MEAM (force field) run on Fe9Co7 [Pm-3m], under uniaxial strain of -1.6% in the [110] direction finished: strain energy = 1.846 meV/atom, σ (uniaxial, tension positive) = -3.068 GPa
r²SCAN+D3(BJ) run on ordered SnS0.25Se1.75 [Pm] finished: a = 6.588 angstrom, b = 3.806 angstrom, c-axis lattice parameter = 12.38 angstrom, theoretical density = 5.668 g cm⁻³, mean NN distance = 2.680 angstrom, conventional unit-cell parameter β = 90.01 deg
PBEsol run on CsSbI4 [Cmmm] finished: mean atomic volume = 52.8 Å3/atom
PBE+D3(BJ) run on ZnCl2 [Ibam] finished: mean atomic volume = 25.9 Å3/atom [observed: ZnCl2 (P21/c): volume 25.10 Å³/atom (diffraction)]
PBEsol run on ordered Sn0.0625Ge0.3125Si0.625 [P1] finished: a = 6.830 angstrom, b = 7.887 angstrom, c-axis lattice parameter = 7.887 angstrom, theoretical density = 3.647 g cm⁻³, mean NN distance = 2.380 angstrom, minimum first-shell distance around Sn = 2.524 angstrom
PBEsol run on CoFe [Pm-3m], +3% uniaxial strain along [111] finished: total magnetic moment per atom = 2.23 Bohr magnetons per atom [observed: unstrained CoFe (ordered CsCl type, Pm-3m): saturation moment per atom 2.5 μB (298 K, atomically ordered, approximate value)]
PBE run on ordered Sn0.75Ge0.25O2 [Immm], under uniaxial strain of -0.75% in the [010] direction finished: longest Sn bond length in the first coordination shell = 2.107 angstrom, ⟨ε⊥⟩ = 0.110 %
PBE run on Ti2VCN2 [Imm2] finished: mean atomic volume = 9.5 Å3/atom
PBEsol run on GeSb2Te4 [I-4m2] finished: mean atomic volume = 30.5 Å3/atom
PBEsol run on cubic perovskite AgMgF3 [Pm-3m] finished: Poisson's ratio νH in the Hill approximation = 0.306, vL (polycrystal) = 5.199 km s⁻¹, vt (polycrystal) = 2.748 km s⁻¹, ΘD (elastic) = 399.1 K
PBE run on AlP [P6_3/mmc] finished: theoretical density = 2.414 g cm⁻³, mean NN distance = 2.361 angstrom, a = 4.090 angstrom, c-axis lattice parameter = 5.503 angstrom, minimum Al–neighbor distance d_min = 2.361 angstrom [observed: AlP (cubic, F-43m): density 2.4 g/cm³ (300 K)]
LDA run on GeSi6 [R3m], (0001) biaxial strain, ε = -1% (remark: doubtful: a label or description may not fit the structure that was computed) finished: me* = 0.26 m₀
PBEsol run on GaAlP2 [Pmc21], +1.2% uniaxial strain along [001] finished: mean atomic volume = 20.4 Å3/atom
MACE-MPA-0 (machine-learned potential) run on Co2NiPtGe2Si2 [P4mm] finished: mean atomic volume = 13.1 Å3/atom
LDA run on Fe3Zn [Pm-3m], keeping the Fe3Ag lattice finished: second-order elastic constant C12 = 86.83 GPa, second-order elastic constant C44 = 100.2 GPa, largest single-site spin moment (m_max) = 2.237 Bohr magnetons, Poisson's ratio νH in the Hill approximation = 0.294
PW91 run on La2Pt3Pd3 [P-4m2], (100) biaxial strain, ε = +1% (remark: doubtful) finished: N(E) within ~0.2 eV of EF = 0.456 states/eV per atom